First-principles data

PBE predicts that the (010) surface of ScMnNi2P2 (Pmc21) (6.9 Å film) has a magnetic moment per atom of 0.5 μB per atom.
PBE+SOC predicts that a (0001)-oriented tellurium-I surface (film thickness 7.9 Å) has a work function Φ of 4.5 eV. In experiments on Te (P3121), the work function is 4.95 eV.